Calculated properties

We ran HSE06 on a P-on-O substitution (P_O) (site 2 of 3) in triclinic ScAu₃O₆ (space group P1̄, triclinic) (dopant: P, 8.33%) (remark: doubtful: a hybrid seldom loses a moment, so this one has probably kept a false state from its start) and found that its calculated largest spacing between adjacent energy levels near the Fermi level is 1.119 eV, its calculated electronic gap between occupied and empty levels is 0.000 eV, its total spin magnetic moment of the cell is 0.000 μB and its maximum atom-resolved spin moment is 0.000 μB.

We ran HSE06+D3 on monoclinic Hg₃ZrSe₂Cl₆ (space group P2₁/c, monoclinic) and found that its calculated largest spacing between adjacent energy levels near the Fermi level is 3.904 eV and its calculated electronic gap between occupied and empty levels is 3.904 eV.

When a neutral Hg-on-Zn antisite (site 2 of 3) in Hg3Zn3SeTe5 (space group Pm) (24-atom cell) is calculated with HSE06, the calculated largest spacing between adjacent energy levels near the Fermi level is 0.577 eV and the calculated electronic gap between occupied and empty levels is 0.577 eV.

When a Zr-on-Ag substitution (Zr_Ag) in trigonal AgAlS₂ (space group P3m1, trigonal) (1 out of 9) is calculated with SOGGA (remark: doubtful: the moment doesn't fit the electron count, so bands are partly filled on this k-mesh), the calculated largest spacing between adjacent energy levels near the Fermi level is 1.046 eV and the calculated electronic gap between occupied and empty levels is 0.000 eV. Measurements on undoped AgAlS2 (chalcopyrite, I-42d) find a band gap of 3.13 eV.

We ran HSE06 on In7Te10 (space group R32) and found that its calculated largest spacing between adjacent energy levels near the Fermi level is 1.729 eV and its calculated electronic gap between occupied and empty levels is 1.729 eV.

When a neutral Te monovacancy (V_Te) in monoclinic ordered PbS₀.₂Se₀.₄Te₀.₄ (space group C2/m, monoclinic) (supercell of 30 atoms) is calculated with HISS+SOC, the calculated largest spacing between adjacent energy levels near the Fermi level is 0.327 eV and the calculated electronic gap between occupied and empty levels is 0.267 eV.

When a Ta-on-Ca substitution (Ta_Ca) in K2NiF4-type Ca₂SiO₄ (1 out of 10) is calculated with RS-DDH, the calculated largest spacing between adjacent energy levels near the Fermi level is 3.376 eV, the calculated electronic gap between occupied and empty levels is 2.947 eV, the total spin magnetic moment of the cell is 3 μB and the maximum atom-resolved spin moment is 1.454 μB.

We ran HISS on an In-on-Y substitution (In_Y) in monoclinic YCuSe₂ (space group P2₁/c, monoclinic) (1 out of 8) and found that its calculated largest spacing between adjacent energy levels near the Fermi level is 1.605 eV and its calculated electronic gap between occupied and empty levels is 1.605 eV.

When rhombohedral Ge₂Bi₂S₂Te₃ (space group R3m, rhombohedral) is calculated with r2SCAN+rVV10, the calculated largest spacing between adjacent energy levels near the Fermi level is 0.633 eV and the calculated electronic gap between occupied and empty levels is 0.633 eV.

We ran EV93 on In substituting for Mn in Sr2MnS2F2 (space group P-4m2) (1 in 4) and found that its calculated largest spacing between adjacent energy levels near the Fermi level is 0.933 eV and its calculated electronic gap between occupied and empty levels is 0.000 eV.

We ran PBEsol on tetragonal Ca₃MgO₄ (space group P4/mmm, tetragonal) and found that its calculated largest spacing between adjacent energy levels near the Fermi level is 3.719 eV and its calculated electronic gap between occupied and empty levels is 3.719 eV.

We ran BLYP on a neutral Li interstitial (Liᵢ) in rhombohedral RuGaF₆ (space group R3̄, rhombohedral) (supercell of 32 atoms) and found that its calculated largest spacing between adjacent energy levels near the Fermi level is 1.211 eV and its calculated electronic gap between occupied and empty levels is 0.000 eV.

We ran HSE06 on a Te-on-Br substitution (Te_Br) (next to 3 Pb) in a sheet of CaPb₂Br₆ (1 out of 18) and found that its calculated largest spacing between adjacent energy levels near the Fermi level is 2.342 eV, its calculated electronic gap between occupied and empty levels is 1.042 eV, its total spin magnetic moment of the cell is 1 μB and its maximum atom-resolved spin moment is 0.568 μB.

When an O-on-N substitution (O_N) in orthorhombic InGaNAs (space group Pmc2₁, orthorhombic) (1 out of 8) is calculated with HSE06, the calculated largest spacing between adjacent energy levels near the Fermi level is 0.215 eV and the calculated electronic gap between occupied and empty levels is 0.000 eV.

We ran HSE06 on a neutral Hf monovacancy (V_Hf) in monoclinic Y₂HfO₅ (space group C2/c, monoclinic) (supercell of 32 atoms) (remark: doubtful: the cell, or its vacuum, may be too small for this result) and found that its calculated largest spacing between adjacent energy levels near the Fermi level is 3.147 eV, its calculated electronic gap between occupied and empty levels is 2.032 eV, its total spin magnetic moment of the cell is 2 μB and its maximum atom-resolved spin moment is 0.804 μB.

We ran HSE06 on tetragonal Ga₂Se₂Te (space group I4₁md, tetragonal) and found that its calculated largest spacing between adjacent energy levels near the Fermi level is 2.603 eV and its calculated electronic gap between occupied and empty levels is 2.603 eV.

When neutral antisite Se on the S sublattice (Se_S) (site 2 of 5) in trigonal ordered Cd₀.₂₅Zn₀.₇₅S₀.₆₂₅Se₀.₃₇₅ (space group P3m1, trigonal) (supercell of 48 atoms) is calculated with HLE16, the calculated largest spacing between adjacent energy levels near the Fermi level is 2.167 eV and the calculated electronic gap between occupied and empty levels is 2.167 eV.

When a Pt-on-Au substitution (Pt_Au) in rhombohedral LaAuS₂ (space group R3̄m, rhombohedral) (1 out of 7) is calculated with N12-SX, the calculated largest spacing between adjacent energy levels near the Fermi level is 1.702 eV, the calculated electronic gap between occupied and empty levels is 1.337 eV, the total spin magnetic moment of the cell is 1 μB and the maximum atom-resolved spin moment is 0.682 μB.

We ran DD-RSH-CAM on Hg substituting for In (site 1 of 2) in YScIn2N4 (space group P4mm) (1 in 8) (remark: doubtful: a hybrid seldom loses a moment, so this one has probably kept a false state from its start) and found that its calculated largest spacing between adjacent energy levels near the Fermi level is 0.900 eV, its calculated electronic gap between occupied and empty levels is 0.000 eV, its total spin magnetic moment of the cell is 0.000 μB and its maximum atom-resolved spin moment is 0.000 μB.

We ran vdW-DF-cx on an Ag-on-Cu substitution (Ag_Cu) in monoclinic YCuTe₂ (space group P2/m, monoclinic) (dopant: Ag, 12.5%) and found that its calculated largest spacing between adjacent energy levels near the Fermi level is 0.312 eV and its calculated electronic gap between occupied and empty levels is 0.312 eV. Experiment gives undoped YCuTe2 (low-temperature trigonal, P-3m1) a band gap of 0.6 eV (ceramic).

We ran HSE06 on a neutral Se vacancy (site 2 of 2) in Cd2ZnS2Se (space group Cm) (24-atom cell) and found that its calculated largest spacing between adjacent energy levels near the Fermi level is 2.124 eV and its calculated electronic gap between occupied and empty levels is 2.124 eV.

When a neutral Se monovacancy (V_Se) (site 2 of 2) in monoclinic PbCd₃S₃Se (space group Cm, monoclinic) (supercell of 32 atoms) is calculated with HSE06, the calculated largest spacing between adjacent energy levels near the Fermi level is 1.386 eV and the calculated electronic gap between occupied and empty levels is 1.386 eV.

When a Sr-on-Ba substitution (Sr_Ba) in monoclinic BaCoSO (space group P2₁/m, monoclinic) (1 out of 8) is calculated with r2SCANh, the calculated largest spacing between adjacent energy levels near the Fermi level is 2.724 eV, the calculated electronic gap between occupied and empty levels is 2.724 eV, the total spin magnetic moment of the cell is 0.000 μB and the maximum atom-resolved spin moment is 2.418 μB. Measurements on undoped BaCoSO (Cmcm) find a band gap of 1.3 eV (single crystal, 295 K, optical conductivity from reflectance).

We ran r2SCANh on a Bi-on-Sb substitution (Bi_Sb) (next to 6 Te) in trigonal GeSb₄STe₆ (space group P3̄m1, trigonal) (1 out of 12) (remark: doubtful) and found that its calculated largest spacing between adjacent energy levels near the Fermi level is 0.519 eV and its calculated electronic gap between occupied and empty levels is 0.519 eV.